Calculated properties

Within PET-OMAD-S (machine-learned potential), ZrSiO4 [I41/amd] is found to have a G_VRH of 99.40 GPa, a VRH Young's modulus of 257.9 GPa, an elastic stiffness coefficient c11 of 389.8 GPa, an elastic stiffness coefficient c12 of 63.05 GPa, an elastic stiffness coefficient c13 of 144.3 GPa and an elastic stiffness coefficient c33 of 448.8 GPa. When it is measured, the shear modulus is 109 GPa (zircon, single crystal, 298 K, isotropic average, nonmetamict), the Young's modulus is 195 GPa (zircon, 298 K), the C11 is 426.8 GPa (single crystal, 295 K, adiabatic), the C12 is 70.3 GPa (zircon, single crystal, set iii of three), the C13 is 150.2 GPa (zircon) and the C33 is 490 GPa (zircon, single crystal, set iii of three).
Within SevenNet-l3i5 (machine-learned potential), MoNb [Pm3̄m] is found to have a G_VRH of 41.56 GPa, a VRH Young's modulus of 117.3 GPa, an elastic stiffness coefficient c11 of 283.8 GPa, an elastic stiffness coefficient c12 of 187.8 GPa, an elastic stiffness coefficient c44 of 37.74 GPa and a Poisson's ratio (Voigt–Reuss–Hill average) of 0.411.
CaBa₂N₂ [I4/mmm] was studied in PET-OMat-S (machine-learned potential), where its G_VRH equals 18.46 GPa, its VRH Young's modulus equals 47.89 GPa, its elastic stiffness coefficient c11 equals 63.62 GPa, its elastic stiffness coefficient c12 equals 11.07 GPa, its elastic stiffness coefficient c13 equals 36.23 GPa and its elastic stiffness coefficient c33 equals 78.57 GPa.
Within PET-OMAD-S (machine-learned potential), TiWAlC [P-6m2] is found to have a G_VRH of 110.7 GPa, a VRH Young's modulus of 272.7 GPa, an elastic stiffness coefficient c11 of 302.4 GPa, an elastic stiffness coefficient c12 of 99.67 GPa, an elastic stiffness coefficient c13 of 103.5 GPa and an elastic stiffness coefficient c33 of 304.7 GPa.
ordered PbTe₀.₅Se₀.₅ [P4/mmm] was studied in PBE, where its G_VRH equals 24.89 GPa, its VRH Young's modulus equals 62.39 GPa, its Poisson's ratio (Voigt–Reuss–Hill average) equals 0.254, its longitudinal sound velocity v_l (polycrystalline) equals 3.097 km s⁻¹, its transverse elastic wave velocity in the polycrystal equals 1.780 km s⁻¹ and its θ_D from elastic constants equals 183.8 K.
Within PBEsol, Al₃BN₂P₂ [P4̄m2] (uniaxial [001] strain of +0.8%) is found to have a G_VRH of 93.08 GPa, a VRH Young's modulus of 231.5 GPa, an elastic stiffness coefficient c11 of 302.0 GPa, an elastic stiffness coefficient c12 of 42.38 GPa and an elastic stiffness coefficient c13 of 112.2 GPa.
SnAuPdSb [P3m1] was studied in PET-OMAD-S (machine-learned potential), where its G_VRH equals 26.87 GPa, its VRH Young's modulus equals 73.90 GPa, its elastic stiffness coefficient c11 equals 123.7 GPa, its elastic stiffness coefficient c12 equals 85.42 GPa, its elastic stiffness coefficient c13 equals 76.25 GPa and its elastic stiffness coefficient c33 equals 170.0 GPa.
YTl [Pm-3m] (on the lattice of MgTl) was studied in PET-OMAD-S (machine-learned potential), where its G_VRH equals 18.51 GPa, its VRH Young's modulus equals 52.03 GPa, its elastic stiffness coefficient c11 equals 92.47 GPa, its elastic stiffness coefficient c12 equals 91.58 GPa, its elastic stiffness coefficient c44 equals 59.56 GPa and its Poisson's ratio (Voigt–Reuss–Hill average) equals 0.406.
ZnCdSeTe [P3m1] was studied in PBEsol, where its G_VRH equals 17.34 GPa, its VRH Young's modulus equals 46.44 GPa, its elastic stiffness coefficient c11 equals 68.07 GPa, its elastic stiffness coefficient c12 equals 36.54 GPa, its elastic stiffness coefficient c13 equals 32.92 GPa and its elastic stiffness coefficient c33 equals 94.55 GPa.
Within PBEsol, KF [Fm3̄m] is found to have a G_VRH of 18.41 GPa, a VRH Young's modulus of 46.83 GPa, an elastic stiffness coefficient c11 of 72.74 GPa, an elastic stiffness coefficient c12 of 15.03 GPa, an elastic stiffness coefficient c44 of 13.51 GPa and a Poisson's ratio (Voigt–Reuss–Hill average) of 0.272. As measured, it has a shear modulus of 16.4 GPa (single crystal, Voigt-Reuss-Hill average of single-crystal constants), a Young's modulus of 41 GPa, a C11 of 65.6 GPa (single crystal, 300 K), a C12 of 15.2 GPa (cubic, single crystal, 295 K), a C44 of 12.81 GPa (single crystal, 298 K) and a Poisson's ratio of 0.275 (rock salt, 295 K, Hill average of single-crystal constants, ultrasonic pulse).
2H-GaAgO₂ was studied in PBEsol, where its G_VRH equals 49.30 GPa, its VRH Young's modulus equals 133.8 GPa, its elastic stiffness coefficient c11 equals 243.8 GPa, its elastic stiffness coefficient c12 equals 90.31 GPa and its elastic stiffness coefficient c13 equals 84.02 GPa.
Al₂GaBN₄ [I4̄2m] was studied in PET-MAD-S 1.6 (machine-learned potential), where its G_VRH equals 150.7 GPa, its VRH Young's modulus equals 369.2 GPa, its elastic stiffness coefficient c11 equals 351.2 GPa, its elastic stiffness coefficient c12 equals 156.3 GPa, its elastic stiffness coefficient c13 equals 162.9 GPa and its elastic stiffness coefficient c33 equals 347.6 GPa.
Within PBEsol, ordered Ga₀.₇₅Al₀.₂₅As [P4̄m2] is found to have a G_VRH of 42.24 GPa, a VRH Young's modulus of 105.6 GPa, a Poisson's ratio (Voigt–Reuss–Hill average) of 0.250, a H_V (empirical estimate) of 6.379 GPa and a longitudinal sound velocity v_l (polycrystalline) of 5.091 km s⁻¹.
Within PET-OMat-S (machine-learned potential), TaZrCN [P3m1] is found to have a G_VRH of 137.5 GPa, a VRH Young's modulus of 350.2 GPa, an elastic stiffness coefficient c11 of 485.9 GPa, an elastic stiffness coefficient c12 of 154.1 GPa, an elastic stiffness coefficient c13 of 131.5 GPa and an elastic stiffness coefficient c33 of 508.1 GPa.
PdCa₂O₃ [Immm] was studied in PBEsol, where its G_VRH equals 65.46 GPa, its VRH Young's modulus equals 167.0 GPa, its Poisson's ratio (Voigt–Reuss–Hill average) equals 0.275, its longitudinal sound velocity v_l (polycrystalline) equals 6.486 km s⁻¹, its transverse elastic wave velocity in the polycrystal equals 3.611 km s⁻¹ and its θ_D from elastic constants equals 510.0 K.
InSb was studied in PET-OMAD-S (machine-learned potential), where its G_VRH equals 23.44 GPa, its VRH Young's modulus equals 60.59 GPa, its elastic stiffness coefficient c11 equals 69.50 GPa, its elastic stiffness coefficient c12 equals 38.18 GPa, its elastic stiffness coefficient c44 equals 30.72 GPa and its highest Γ-point phonon frequency of the simulation cell equals 175.3 cm^-1. In the lab, it shows a shear modulus of 23 GPa (isotropic average), a Young's modulus of 61.9 GPa (zincblende, isotropic polycrystal average), a C11 of 66.69 GPa (300 K, ultrasound), a C12 of 36.7 GPa (zincblende, 298 K) and a C44 of 30.2 GPa (single crystal, 300 K).